RuNi5Si6 (Pmm2)
functional: DFT-HSE06
mean atomic volume: 11.6 Å3/atom

CaY3Al8 intermetallic (R3m), under biaxial strain of -1% in the (0001) plane
functional: DFT-r2SCAN
mean atomic volume: 20.1 Å3/atom

C4HN5 (P21/c)
functional: PET-OMAD-S+D3(BJ) (machine-learned potential)
mean atomic volume: 12.0 Å3/atom
measured: volume = 12.72 Å³/atom (200 K, diffraction)

gallium aluminum arsenide (Ga4Al3As7) (R3), at 6 GPa
functional: DFT-PBEsol
mean atomic volume: 21.2 Å3/atom

TiNbAl6 intermetallic (C2/m)
functional: DFT-PBEsol
mean atomic volume: 15.6 Å3/atom

USbS (P4/nmm)
functional: DFT-r2SCAN
mean atomic volume: 24.8 Å3/atom

CrMg6 (Fm-3m)
functional: MS-PBEl
remark: not the ground state
mean atomic volume: 23.9 Å3/atom

In4NP2As (Pmm2)
functional: DFT-PBEsol
mean atomic volume: 23.1 Å3/atom